With HSE12, we obtain for a slab model of the (11-20) surface of Al2LaY4 (approximately 8 Å thick, indexed in the ordered unit cell, with In on the outermost Al sites) a density of states within about 0.2 eV of the Fermi level of 0.733 states/eV per atom. Calculations on B2 RuTi [Pm-3m] with r²SCAN+SOC yield a density of states within about 0.4 eV of the Fermi level of 0.250 states/eV per atom. Calculations on Pd_Ge in As2Ge2Te5 [P-3m1] (substitution level 1/8) with PBEsol+DMFT yield a largest lasting moment of a d shell in the paramagnet of 0.034 μB and a largest instantaneous moment of a d shell of 0.556 μB. With DFT (r2SCAN), we obtain for a slab model of the (10-10) surface of Ag6Ba2La (~7 Å thick ({11-20} of the parent hexagonal lattice), outermost Ag replaced by Hg) (remark: doubtful) a density of states within about 0.2 eV of the Fermi level of 0.852 states/eV per atom. Calculations on Se_P (next to 4 In) in ordered In0.5Ga0.5P0.5As0.5 [P-4m2] (substitution level 1/8) with r²SCAN+D3(BJ)-ATM yield a calculated widest gap near the Fermi level of 0.776 eV and a calculated gap between filled and empty levels of 0.000 eV. With hybrid DFT (HSE06), we obtain for the (010) surface of SnTiO3 [P21/m] (3.7 Å film) a calculated band gap of 3.98 eV. In experiments on bulk SnTiO3 (R-3), the band gap is 1.82 eV (powder, diffuse reflectance). Calculations on BaO3Sn2(100) [Imma] (9.2 Å slab) with hybrid DFT (HSE06) yield a calculated band gap of 1.58 eV. Calculations on a 2D slab of Co2PdSe12Ta4 [C2/m] (2-layer) with r²SCAN+D3(BJ) yield a mean distance to the nearest neighbour of 2.447 Å, a height between the outermost atoms of 11.82 Å and a mean spacing of the layers of 6.571 Å. With DFT (PBEsol), we obtain for Hf4InMgN2(11-20) [P-6m2] (4.8 Å slab) a work function of 3.59 eV. Calculations on the (010) surface of Ba3Ge4 [Immm] (7.5 Å film) with DFT (r2SCAN) yield a density of states within about 0.2 eV of the Fermi level of 0.512 states/eV per atom. Calculations on Ba3In2Ge4 [C2/m] with PET-OMat-S (machine-learned potential) yield a lowest optical phonon at the zone centre (negative if imaginary) of 50.81 cm⁻¹. Calculations on neutral V_Al (site 1 of 2) in AlGa2P3 [Cm] (supercell of 36 atoms) with AM05 (remark: doubtful: the moment doesn't fit the electron count, so bands are partly filled on this k-mesh) yield a net spin moment of the cell of 1.278 μB and a largest spin moment on one atom of 0.198 μB.